Computed values

GGA-PBEsol predicts that K3Sc3Se2STe3 (Cm) (+0.8% uniaxial strain along [100]) has an average volume per atom of 27.7 Å³ per atom. MACE-MPA-0 (machine-learned potential) predicts that TiSe (P63/mmc, No. 194) has an average volume per atom of 17.3 Å³ per atom. In experiments on it, the volume is 17.06 Å³/atom (diffraction).